zinc sulfide (ZnS) (No. 156), sheared by +5.4% between the [0001] and [1-100] axes / r2SCAN (remark: without LO-TO splitting) / top optical phonon 341 cm⁻¹ [measured: unstrained ZnS (F-43m): highest zone-centre phonon = 277 cm⁻¹ (Raman scattering at room temperature)]
RbZnAs (No. 187), in the unit cell of KZnAs / LDA / calculated band gap 0.50 eV
YRu2P2 (No. 139) / rSCAN / density of states within about 0.2 eV of the Fermi level 0.349 states/eV per atom
LaCN2Cl (No. 11) / r2SCAN+rVV10 / energy of formation -1.54 eV per atom